First-principles data

Cu4RhTi in F-43m, hafnium on the titanium site, site fraction 1/4 by DFT-PBEsol -> ΔE_sub -0.6 eV
Al2TiV in P4/mmm by DFT (r2SCAN) -> density of states within about 0.4 eV of the Fermi energy 0.698 states/eV per atom
Al2CoF9 in P-3m1 by PBEsol+DMFT -> largest paramagnetic-state d-shell local moment at long times 3.818 μB, max. instantaneous d moment 3.839 μB
AuAg4In in Cmmm, (100) surface, 4.1 Å film by hybrid DFT (HSE06) (remark: doubtful) -> density of states within about 0.2 eV of the Fermi energy 0.365 states/eV per atom
fluorite O2Pa, (311) surface plane, film thickness 8.1 Å by hybrid DFT (HSE06) -> E_vac − E_F 2.9 eV
Fe3Ga3Mn2 in Pmmm by DFT (LDA) -> density of states within about 0.4 eV of the Fermi energy 0.762 states/eV per atom, degree of spin polarisation around E_F -37.02 %, maximum local spin moment 2.575 μB
K2NbO6Ta in Fm-3m by DFT (r2SCAN) -> Debye temperature from elastic constants 666.1 K
Hf2TiV2S10 in P-3m1 by r2SCAN+rVV10 -> a-axis length 3.462 Å, cell parameter along the c axis 28.65 Å
Al4Co2NiRu in P4/mmm, manganese on the ruthenium site, site fraction 1/4 by DFT-PBEsol -> density of states within about 0.4 eV of the Fermi energy 0.490 states/eV per atom, degree of spin polarisation around E_F -12.40 %, total spin magnetic moment of the cell 2.278 μB, maximum local spin moment 2.267 μB
Mg2Ge2SeS2Te3 in Cm by DFT (r2SCAN) -> D_calc 4.391 g/cc, mean nearest-neighbor separation 2.533 Å, a-axis length 16.78 Å, cell parameter along the b axis 4.019 Å, cell parameter along the c axis 8.104 Å, lattice parameter β (conventional cell) 95.04 °
Co4Ir2TaTi in Pmm2, neutral cobalt-site vacancy (site 1 of 4), 32 atoms/cell by rev-vdW-DF2 -> density of states within about 0.4 eV of the Fermi energy 1.096 states/eV per atom
post-perovskite CaIrO3, (110) surface plane, film thickness 9.0 Å by MACE-MPA-0 (machine-learned potential) -> γ_surf 1.5 J/m2
wurtz-stannite AgCd2GaS4, bismuth on the sulfur site (site 3 of 3), site fraction 1/16 by hybrid DFT (HSE06) -> calculated largest energy gap near the Fermi level 1.005 eV, calculated electronic gap between occupied and empty levels 1.005 eV, total spin magnetic moment of the cell 1 μB; vs lab value: undoped AgCd2GaS4 (Pmn21): band gap = 2.15 eV (300 K)
HfSe6SnTa in P3m1, niobium on the tantalum site, site fraction 1/4 by SCAN -> density of states within about 0.4 eV of the Fermi energy 0.245 states/eV per atom
HfPtS2Se2 in P-3m1, neutral Hf-on-Pt antisite, 24-atom cell, from the pure elements by hybrid DFT (HSE06) (remark: doubtful: it includes the strain energy of another functional's geometry) -> formation energy E_f -2.3 eV
ScMnF5 in C2/c by DFT (LDA) -> calculated largest energy gap near the Fermi level 2.519 eV, calculated electronic gap between occupied and empty levels 2.519 eV